Simulation summary

tetragonal Cr5Ir (P4/mmm)
functional: PBEsol
lattice parameter a: 2.817 Å
cell length c: 8.836 Å
theoretical density: 10.71 g/cm³
mean distance to the closest neighbouring atom: 2.439 Å
shortest interatomic distance: 2.397 Å

tetragonal AgCuCdSiTe4 (I-4), Pb_Cu, 20% Pb
functional: r2SCAN
lattice parameter a: 6.315 Å
cell length c: 12.37 Å
⟨d⟩ from the doped site to its 4 NNs: 3.089 Å
relative change in volume per atom: 3.839 %

cubic Ba2UNiO6 (Fm-3m)
functional: PBEsol
lattice parameter a: 8.251 Å
experiment: a = 8.336 Å (experimental value quoted from Galasso)

triclinic CaSbO4 (P-1), Cl_O (site 2 of 4), 1 in 16
functional: HSE06
lattice parameter a: 5.237 Å
lattice constant b: 5.617 Å
cell length c: 6.346 Å
avg. dopant–NN distance: 2.689 Å
relative change in volume per atom: 3.318 %

tetragonal BeAg2GeO4 (I-4)
functional: r2SCAN
lattice parameter a: 4.959 Å
cell length c: 7.680 Å

Pd2InSb (P-6m2), Bi substituting for Sb, 1 in 8
functional: r2SCAN
lattice parameter a: 4.116 Å
cell length c: 5.547 Å
⟨d⟩ from the doped site to its 6 NNs: 2.822 Å
relative change in volume per atom: 0.618 %

trigonal Ta2WMoSe8 (P3m1)
functional: r²SCAN+D3(BJ)
lattice parameter a: 3.374 Å
cell length c: 25.92 Å

hexagonal TiVZn6 (P-6m2)
functional: r2SCAN
lattice parameter a: 5.504 Å
cell length c: 4.258 Å